First-principles data

* V3W2Al (No. 123): r²SCAN atomic volume 14.4 Å³/atom
* 4H-Ge: r²SCAN atomic volume 22.8 Å³/atom [experiment: Ge (Fd-3m): volume = 22.63 Å³/atom (diffraction)]
* 1T-HfSe2 (No. 164), uniaxial [0001] strain of -1.5%: LDA atomic volume 22.9 Å³/atom
* Sc3CoPt2 (No. 123), under biaxial strain of -0.75% in the (001) plane: CHGNet 0.3.0 (machine-learned potential) atomic volume 17.1 Å³/atom
* TaCu3Al2 (No. 194): HSE06 atomic volume 13.8 Å³/atom
* Cr3Ir (No. 221): SevenNet-0 (machine-learned potential) atomic volume 12.8 Å³/atom [experiment: Cr3Ir (Pm-3n): volume = 12.85 Å³/atom (diffraction)]
* Ca2NiAu3Ga4 (No. 115), under biaxial strain of +1.2% in the (100) plane: MACE-MPA-0 (machine-learned potential) atomic volume 20.2 Å³/atom
* V9Cr4 (No. 166): PBEsol atomic volume 12.7 Å³/atom
* Fe4CoNi15 (No. 123), at a pressure of 3 GPa: r²SCAN atomic volume 10.7 Å³/atom
* NiCuAl (No. 74), at a pressure of 4.5 GPa: HSE06 atomic volume 12.1 Å³/atom
* Sn2CdBi2 (No. 139): HSE06 atomic volume 30.1 Å³/atom
* Mg4SnSe2Te3 (R3m): r²SCAN atomic volume 25.2 Å³/atom
* SnSe (P63/mmc): PBEsol atomic volume 26.6 Å³/atom [experiment: SnSe (Fm-3m): volume = 27.27 Å³/atom (diffraction)]
* monoclinic Ga2O3: SevenNet-0 (machine-learned potential) atomic volume 11.0 Å³/atom [experiment: volume = 10.44 Å³/atom (273 K, diffraction)]
* Pb2Cu2Cr2TeS5 (No. 6): HSEsol atomic volume 19.9 Å³/atom
* rutile VO2 (P42/mnm), -1.2% uniaxial strain along [110]: PBEsol atomic volume 9.6 Å³/atom [experiment: unstrained VO2 (P42/mnm): volume = 9.77 Å³/atom (diffraction)]
* GeSi2 (No. 164): PBEsol atomic volume 20.9 Å³/atom
* Cd2SeTe (No. 115), uniaxial [100] strain of +2%: r²SCAN atomic volume 32.2 Å³/atom
* antiperovskite La3InN (Pm-3m), +1.5% biaxial strain in the (001) plane: PET-OMat-S (machine-learned potential) atomic volume 27.8 Å³/atom [experiment: unstrained La3InN (Pm-3m): volume = 26.96 Å³/atom (diffraction)]
* HfZrIr2Co2In2 (No. 115), under biaxial strain of -1.6% in the (001) plane: SevenNet-0 (machine-learned potential) atomic volume 16.6 Å³/atom
* β-MoGe2: r²SCAN+SOC atomic volume 15.0 Å³/atom [experiment: MoGe2 (Pnma): volume = 15.65 Å³/atom (diffraction)]
* Eu4MgIn3 (R-3m): PET-OMat-S (machine-learned potential) atomic volume 31.2 Å³/atom
* GeS (No. 11): rev-vdW-DF2 atomic volume 21.3 Å³/atom [experiment: GeS (Pnma): volume = 20.48 Å³/atom (diffraction)]
* Ti3Br2Cl4 (No. 156): r²SCAN+D3(BJ) atomic volume 20.6 Å³/atom
* C4N5S3 (No. 2), uniaxial [010] strain of +1%: r²SCAN+D3(BJ) atomic volume 13.6 Å³/atom [experiment: unstrained C4N5S3 (P-1): volume = 13.91 Å³/atom (293 K, diffraction)]
* CaGeP2O8 (No. 15): PBEsol atomic volume 11.6 Å³/atom [experiment: volume = 11.48 Å³/atom (293 K, diffraction)]
* AgCu2MnSe4 (No. 1): MACE-MPA-0 (machine-learned potential) atomic volume 23.1 Å³/atom
* TiPbC2 (No. 156): rev-vdW-DF2 atomic volume 17.1 Å³/atom
* low-temperature monoclinic BaBiO3 (No. 14): PET-OMAD-S (machine-learned potential) atomic volume 16.4 Å³/atom [experiment: volume = 16.36 Å³/atom (diffraction)]
* SnF4 (No. 15): CHGNet 0.3.0+D3(BJ) (machine-learned potential) atomic volume 11.5 Å³/atom [experiment: SnF4 (I4/mmm): volume = 13.01 Å³/atom (diffraction)]
* Ca2SnO4 (No. 139), at a pressure of 16 GPa: WC atomic volume 12.4 Å³/atom [experiment: Ca2SnO4 (Pbam) at ambient pressure: volume = 13.02 Å³/atom (diffraction)]
* NbCr3Al2C2 (No. 156), under biaxial strain of -3% in the (0001) plane: HISS atomic volume 11.0 Å³/atom